Calculations on AlB5As6 (space group Pm) with PBEsol yield a unit cell dimension a of 6.076 Å, a lattice constant b of 3.467 Å, a cell length c of 8.585 Å, a D_calc of 4.872 g/cc, a mean nearest-neighbour (NN) spacing of 2.096 Å and an average bond length from Al to its 4 closest atoms of 2.327 Å. Calculations on the (010) face of monoclinic SnGe (space group P2_1/m, #11) (4.4 Å film, hydrogen-capped) with r2SCAN yield an IP of 5.1 eV. With HSE06, we obtain for Sb substituting for Hf in 1T-HfS2 (space group P-3m1) (under +3% of biaxial strain in the (0001) plane, 1 in 9) (remark: doubtful) a total spin magnetic moment of the cell of 1 μ_B. With PBEsol, we obtain for the (001) surface of AgPdMn2As2 (space group P-4m2) (19.5 Å film) (remark: not the ground state) a mean nearest-neighbour (NN) spacing of 2.614 Å, a geometric slab thickness excluding atomic radii of 17.17 Å and a shortest nearest-neighbor distance of 2.482 Å. With PBE, we obtain for monoclinic GaAl2P3O12 (space group C2, #5) a ΔHf of -2.5 eV atom⁻¹. With MACE-MPA-0 (machine-learned potential), we obtain for a two-dimensional crystal of ReNa2I6 a ΔHf of -0.7 eV atom⁻¹. Calculations on monoclinic SnZrS4 (space group P2/m, #10) with rev-vdW-DF2 yield a mean atomic volume of 23 Å³/atom. Calculations on PdNi5 (space group C2/m) with EAM (force field) (remark: without LO-TO splitting) yield a highest optical phonon frequency at Γ of 300 1/cm. Calculations on a two-dimensional crystal of ReWO4 with PBEsol yield a work function Φ of 5.1 eV. With vdW-DF-C09, we obtain for tetragonal Ni2SrGe2 (space group I4/mmm, #139) a DOS within ~0.2 eV of EF of 0.629 states/eV per atom. With revPBE, we obtain for Nb substituting for W in IrWO5 (space group Amm2) (1 in 4) (remark: doubtful: it includes the strain energy of another functional's geometry) an energy of substitution of -2.0 eV. Calculations on the (11-20) face of hexagonal CuAl (space group P-6m2, #187) (5.5 Å film) with PBEsol yield a mean nearest-neighbour (NN) spacing of 2.457 Å, a geometric slab thickness excluding atomic radii of 4.134 Å and a shortest nearest-neighbor distance of 2.442 Å. With SevenNet-0 (machine-learned potential), we obtain for FeAl2F9 (space group P-3m1) a Voigt–Reuss–Hill shear modulus of 57.11 GPa, a modulus of elasticity (Hill average) of 144.2 GPa, a C11 of 171.4 GPa, a C12 of 53.39 GPa, a C13 of 76.52 GPa and a C33 of 154.0 GPa. Calculations on the (010) face of orthorhombic NbTa (space group Cmmm, #65) (4.6 Å film) with SevenNet-0 (machine-learned potential) yield a surface energy σ of 2.2 J m-2. Calculations on tetragonal IrTiO4 (space group P-42_1m, #113) with r2SCAN yield a DOS within ~0.4 eV of EF of 0.354 states/eV per atom. With PBEsol, we obtain for the (11-20) face of rhombohedral TaGaC2 (space group R3m, #160) (5.2 Å film) (remark: doubtful: it includes the strain energy of another functional's geometry) a surface energy σ of 2.2 J m-2. Calculations on Ni (space group Fm-3m) with MEAM (force field) yield a mean atomic volume of 11 Å³/atom. Measurements on it find a volume of 10.94 Å³/atom (293 K, diffraction). With SevenNet-0 (machine-learned potential), we obtain for the (110) face of orthorhombic NiCoGeSi (space group Pmm2, #25) (4.5 Å film) a surface energy σ of 0.9 J m-2. With PBE, we obtain for the (11-20) face of NiAs-type lanthanum monoiodide (8.0 Å film) a mean nearest-neighbour (NN) spacing of 3.255 Å, a geometric slab thickness excluding atomic radii of 6.474 Å and a shortest nearest-neighbor distance of 3.186 Å. Calculations on the (110) face of orthorhombic In2BrI (space group Amm2, #38) (9.8 Å film) with PBEsol yield a surface energy σ of 0.1 J m-2. Calculations on the (100) face of orthorhombic AgCa (space group Cmcm, #63) (6.2 Å film) with r2SCAN+rVV10 (remark: doubtful: it includes the strain energy of another functional's geometry) yield a surface energy σ of 0.8 J m-2. With r2SCAN, we obtain for the (100) surface of BiSbSe3 (space group Pnma) (17.4 Å film) a computed E_gap of 1.2 eV. With PET-OMAD-S (machine-learned potential), we obtain for V substituting for Ti in Hf2TiC3 (space group P2/m) (1 in 4) an energy of substitution of 1.0 eV. With PBEsol, we obtain for Se replacing Sb (site 1 of 4) in trigonal AlGa3Sb4 (space group P3m1, #156) (1 in 16) (remark: doubtful: it includes the strain energy of another functional's geometry) an energy of substitution of -0.1 eV. Calculations on a neutral S antisite on the Mo site in orthorhombic MoZrS4 (space group Pmma, #51) (24-atom cell) with PBE+D3(BJ) yield a mean outward relaxation of the nearest neighbours around the defect of 0.112 Å and a largest displacement magnitude among host-lattice atoms of 0.304 Å. Calculations on rutile zinc difluoride (space group P4_2/mnm, #136) with HSE06@PBE yield a computed minimum direct energy gap of 6.118 eV. As measured, ZnF2 (P42/mnm) has a band gap of 7.0 eV. With HSE06@PBE, we obtain for the (110) face of chalcopyrite magnesium germanium phosphide (4.1 Å film) a computed E_gap of 2.1 eV. As measured, bulk MgGeP2 (sphalerite, F-43m) has a band gap of 2.0 eV. With r2SCAN, we obtain for the (010) face of brookite titania (13.8 Å film) (remark: doubtful: it includes the strain energy of another functional's geometry) a surface energy σ of 1.2 J m-2. Experimentally, TiO2 (brookite, Pbca) has a mean surface energy of 1 J/m² (calorimetry). Calculations on orthorhombic Ti6NbTaSi8 (space group Fmmm, #69) with PBE yield an average bond length from Ta to its 12 closest atoms of 2.800 Å. Calculations on monoclinic InB3P2Sb2 (space group Pm, #6) with PBE yield a DOS within ~0.4 eV of EF of 0.280 states/eV per atom. With SCAN, we obtain for MnP-type platinum monogermanide (space group Pnma, #62) (remark: doubtful: it includes the strain energy of another functional's geometry) a ΔHf of -0.6 eV atom⁻¹. In the lab, it shows a formation enthalpy of -91 kJ/mol (by direct synthesis calorimetry). Calculations on monoclinic In2Sn2Se5 (space group Cm, #8) with rSCAN yield a DOS within ~0.4 eV of EF of 0.251 states/eV per atom.